## TaW4N5 (No. 38)
OFR2 results
cell volume per atom: 10.3 Å^3/atom

## Ru2AgGa4 (No. 139)
AM05 results
calculated energy gap: 0.00 eV

## PdCu (No. 166), at the lattice parameters of PdAg
OFR2 results
mean density of states in a window of roughly ±0.2 eV centred on E_F: 0.564 states/eV per atom
Fermi-surface average of v_F: 5.664 10⁵ m/s

## FeNi4 (Immm)
DFT (PBEsol) results
cell volume per atom: 10.6 Å^3/atom

## In2S (indium(I) sulfide) (No. 164)
SCAN+rVV10 results
remark: doubtful
mean density of states in a window of roughly ±0.4 eV centred on E_F: 0.309 states/eV per atom

## MgHfF6 (No. 12)
r2SCAN meta-GGA results
remark: without LO-TO splitting
ω_max(Γ): 668 1/cm

## Ga3AlP2Sb2 (No. 160)
r2SCAN+SOC results
formation enthalpy: -0.31 eV atom⁻¹

## half-Heusler MgPtSb, under biaxial strain of +1% in the (110) plane
WC results
softest optical mode frequency at q = 0 (negative if unstable): 135.8 1/cm

## CsLiSnBr6 (No. 149)
HSE06 hybrid DFT results
calculated energy gap: 3.18 eV

## Sr2Au2ZnSi5 (No. 38), ε_[100] = -1%, uniaxial
r2SCAN meta-GGA results
remark: without LO-TO splitting
ω_max(Γ): 350 1/cm

## Mn2CoIn (No. 216), under biaxial strain of -0.5% in the (111) plane
DFT (PBEsol) results
remark: not the ground state
total magnetic moment per atom: 1.90 μB/atom
experimental value: unstrained Mn2CoIn (F-43m): saturation moment per atom 0.475 μB (polycrystal, 5 K, SQUID)

## Rb2K2BeP2 (R-3m)
SCAN results
direction-averaged hole mass m_h (harmonic mean): 1.975 m_e